Computed values

formula; space group; functional; bulk modulus [GPa]; expt.
Hf3NiGe3; C2/m; DFT (r2SCAN); 154; -
Sc4As3S; No. 65; DFT (r2SCAN); 95; -
WPd4; No. 166; r²SCAN+rVV10; 221; -
Y2Co2NiB6; Cmmm; DFT (r2SCAN); 206; -
Be2GeSiP4; I-4; r²SCAN+rVV10; 97; -
Ca3Pd3Hg; No. 63; DFT (r2SCAN); 61; -
VCo; No. 221; DFT (r2SCAN); 210; -
TiMo3; No. 71; DFT (r2SCAN); 226; -
LaMgNi2; No. 51; DFT (r2SCAN); 61; -
V2ZnC; P63/mmc; DFT (r2SCAN); 176; -
CaGaAlSe4; P4/nbm; r²SCAN+rVV10; 40; -
Zr4Cd2O; C2/m; DFT (r2SCAN); 114; -
Cu2HgO4; No. 2; DFT (r2SCAN); 57; -
half-Heusler TiPtSn; No. 216; r²SCAN+rVV10; 156; -
Zr5N3; No. 15; DFT (r2SCAN); 186; -
TlBiP2S6; No. 4; r²SCAN+rVV10; 26; -
InGaAl2O6; No. 8; r²SCAN+rVV10; 175; -
TiV8W3; P3m1; DFT (r2SCAN); 225; -
uranium tetraboride (UB4); No. 127; DFT (r2SCAN); 184; bulk modulus = 194.2 GPa (polycrystal, resonant ultrasound)
CaHf15Si16; Cm; DFT (r2SCAN); 150; -
Zr6Cr7; No. 166; DFT-PBEsol; 161; -
CrPt11Ge24; No. 10; DFT (r2SCAN); 125; -
strontium metasilicate (SrSiO3); No. 19; DFT (r2SCAN); 64; SrSiO3 (Pm-3m): bulk modulus = 211 GPa (diamond-anvil cell P-V data)
Sb2Se2S; Pnma; r²SCAN+D4; 23; -
Cu2MgSiTe3Se; No. 8; r²SCAN+rVV10; 58; -
Ca2Pt2Zn; Immm; DFT (r2SCAN); 87; -
CsGaS3; P21/c; r²SCAN+rVV10; 16; -
Pd4H; No. 221; DFT (r2SCAN); 179; -
Pt2Sn3; No. 194; r²SCAN+rVV10; 126; -
YSiO; No. 129; DFT-PBEsol; 98; -
cubic perovskite lead titanate; -; r²SCAN+rVV10; 198; PbTiO3 (tetragonal perovskite, P4mm): bulk modulus = 88 GPa (single crystal, Brillouin light scattering)
V6NiSi; No. 200; DFT (r2SCAN); 207; -